rock-salt BaSe by DFT (r2SCAN) → volume 36.7 Å³ per atom [measured: volume 35.94 Å³/atom (diffraction)]
monoclinic CeMoO4Cl (Pc, #7) by revPBE+D3 → volume 15.5 Å³ per atom [measured: volume 15.71 Å³/atom (297 K, diffraction)]
A15 Nb3Sn by vdW-DF3-opt2 → volume 18.4 Å³ per atom [measured: volume 18.33 Å³/atom (diffraction)]
tetragonal Bi2O2Se (I4/mmm, #139) by r²SCAN+D3 → volume 18.3 Å³ per atom [measured: volume 18.49 Å³/atom (diffraction)]
tetragonal PdPb2 (I4/mcm, #140) by r²SCAN+rVV10 → volume 23.1 Å³ per atom [measured: volume 22.95 Å³/atom (diffraction)]
omega-WB2 by DFT-PBE → volume 9.2 Å³ per atom [measured: volume 8.91 Å³/atom (diffraction)]
Hf2SnC MAX phase by DFT-PBE → volume 17.5 Å³ per atom
Zn3P2S8 (P-4n2) by LAK → volume 22.1 Å³ per atom [measured: volume 21.31 Å³/atom (diffraction)]